First-principles data

formula; space group; system; functional; remark; result; measured
NaSr17Cu18P18; P-3m1; (10-11) surface; r²SCAN; -; surface formation energy 1.03 J/m²; -
Ge₃Sc₂; Immm; -; r²SCAN; -; "mass per unit volume 5.41 g/cc; energy above the convex hull of competing phases 52 meV atom⁻¹; cohesive energy per atom 4.59 eV/atom; density of states at the Fermi level 0.45 per eV per atom"; -
Al₃C₈Nb₁₂; P6₃/mcm; without spin polarization; r²SCAN; -; "mass per unit volume 6.94 g/cc; cohesive energy per atom 7.14 eV/atom; density of states at the Fermi level 0.263 per eV per atom"; -
CaO₈Si₂Sr₃; C2/c; (101) facet; r²SCAN; -; surface formation energy 1.17 J/m²; -
stannite Cu₂SiTe₄Zn; I4̄2m; -; r²SCAN; -; electronic part of the relative permittivity at the r²SCAN level 11.11; -
Ba8Bi4O17; Cm; (40-1) surface; r2SCAN+rVV10; may be polar; surface formation energy 0.78 J/m²; -
Ca₃Ga₄Mg₄; Immm; -; r²SCAN; -; net spin moment 0.00 Bohr magnetons per atom; -
Ba₅Ga₆O₁₄; Cmc2₁; Li at an interstitial site (Liᵢ); r²SCAN; may include the filling of a band; "binding energy (BE) of one additional Li atom -0.29 eV; single-Li insertion potential -0.29 V"; -
Mn₂Ni₄Zr₃; P1̄; (014) facet; r²SCAN; -; surface formation energy 2.25 J/m²; -
scandium monotelluride; P6₃/mmc; -; r²SCAN; -; volume per atom 25.4 Å³ per atom; volume 24.71 Å³/atom (293 K, diffraction)
LaO₉V₃; P2₁/m; -; HSE06; -; theoretical band-gap energy 4.34 eV; -
stannite Cu₂HgSiTe₄; I4̄2m; -; r2SCAN+rVV10; -; "mass per unit volume 6.53 g/cc; energy above the convex hull of competing phases 0 meV atom⁻¹; cohesive energy per atom 3.11 eV/atom"; density 6.5416 g/cm³ (tetragonal, calculated from X-ray cell)
Sr2DyRuO6; C2/m; (11-1) surface; band alignment (HSE06, as a correction to r2SCAN+rVV10); "from the mean of two faces 1.0 eV apart; about 1.5 eV less on a face of like energy; 4f levels left out"; conduction-band discontinuity with respect to InP (HSE06 hybrid functional, lowest-energy surface) 1.36 eV; -
MnIr2; Cm; -; r²SCAN; -; "mass per unit volume 17.36 g/cc; energy above the convex hull of competing phases 46 meV atom⁻¹; cohesive energy per atom 6.09 eV/atom; density of states at the Fermi level 0.64 per eV per atom"; -
Ba3Cr2S6; R-3c; -; harmonic phonons (r2SCAN, with PBEsol+U's Born charges); -; "lowest zone-center optical phonon frequency from r2SCAN (imaginary modes shown as negative) 61 cm^-1; ω_max(Γ) (r2SCAN, no LO-TO splitting) 325 cm^-1; ω_min at cell-doubling q-points (r2SCAN, negative if imaginary) 45 cm^-1; softest unstable phonon frequency calculated with the r2SCAN functional (negative, or 0 if there is none) 0 cm^-1; highest r2SCAN phonon frequency 330 cm^-1; phonon DOS centroid (r2SCAN) 182 cm^-1"; -
Ge₃Ta₄V; I4/mcm; (211) facet; r²SCAN; -; work function 4.37 eV; -
Ga₂Pd₃Y; P6₃/mmc; (0001) facet; r²SCAN; -; surface formation energy 1.32 J/m²; -
epsilon-silver vanadium oxide; -; -; an optimally tuned hybrid (PBE-based); -; "optimally tuned short-range exact-exchange fraction 39.3 %; quadratic spread of the Wannier function used to tune the functional 0.93 Å²"; -
AlCNSi; R3m; -; HSE06; -; theoretical band-gap energy 2.72 eV; -
FeN₂W; P6₃/mmc; (0001) facet; r²SCAN; on (0001), with the saddle 0.53 eV below the gas; r2SCAN H₂(g) dissociative chemisorption barrier 0 eV; -
magnesium germanium diphosphide; I4̄2d; -; r2SCANh; -; net spin moment 0.00 Bohr magnetons per atom; -
AlGeTe; R-3m; -; optB88-vdW; -; theoretical smallest valence-to-conduction band separation at the same k-point 0.33 eV; -
hafnium(IV) telluride; P3̄m1; -; vdW-DF3-opt2; -; formation enthalpy -0.81 eV/atom; -
YMg16In7P8N32; Cm; -; r2SCANh; -; "theoretical band gap with SOC 3.22 eV; mass per unit volume 4.32 g/cc; energy above the convex hull of competing phases 18 meV atom⁻¹"; -